Computed values

[MEAM (force field)] L10 PdCu (P4/mmm): mean atomic volume = 13 Å³/atom; vs lab value: PdCu (Pm-3m): volume 13.34 Å³/atom (diffraction)